Simulation summary

[N12] rhombohedral SnPbSSe (space group R3m): cell volume per atom = 26.6 Å³/atom
[HSE] orthorhombic Sn₆PdCuBa₂ (space group Amm2): cell volume per atom = 27.1 Å³/atom
[HSE] NaAgLiSb (space group P63mc): cell volume per atom = 22.2 Å³/atom
[GGA-PBEsol] triclinic Zn₂HgMg₃S₂Se₄ (space group P1): cell volume per atom = 24.0 Å³/atom
[PET-OMAD-S (machine-learned potential)] orthorhombic AuNb (space group Cmme): cell volume per atom = 17.2 Å³/atom
[GGA-PBEsol] monoclinic InScSe₃ (space group P2₁/m): cell volume per atom = 26.7 Å³/atom
[DFT-LDA] rhombohedral As₂Se₃ (space group R3̄m): cell volume per atom = 21.7 Å³/atom; vs experiment: As2Se3 (P21/c): volume 25.62 Å³/atom (diffraction)
[GGA-PBEsol] tetragonal GaZnBa₂ (space group P4/mmm): cell volume per atom = 31.8 Å³/atom
[HISS] rhombohedral RhAuS₂ (space group R3̄m): cell volume per atom = 18.8 Å³/atom
[GGA-PBEsol] orthorhombic Ga₂NiCa (space group Cmcm): cell volume per atom = 17.5 Å³/atom; vs experiment: volume 18.29 Å³/atom (293 K, diffraction)
[MACE-MPA-0 (machine-learned potential)] orthorhombic Be₂Na₂AsP (space group Imma): cell volume per atom = 16.7 Å³/atom
[PET-OMat-S (machine-learned potential)] trigonal Mg₄Hg₂SeTe₅ (space group P3m1), uniaxial [112̄0] strain of -0.8%: cell volume per atom = 34.1 Å³/atom
[GGA-PBEsol] trigonal NaKPH (space group P3m1): cell volume per atom = 22.3 Å³/atom
[PET-MAD-S 1.6 (machine-learned potential)] FrInO2 (space group I-42d), -2% uniaxial strain along [100]: cell volume per atom = 21.9 Å³/atom
[GGA-PBEsol] cubic Ni₃FeS₄ (space group P4̄3m): cell volume per atom = 16.0 Å³/atom
[GGA-PBEsol] B1 MgSe, -3% isotropic strain within the (001) plane: cell volume per atom = 19.3 Å³/atom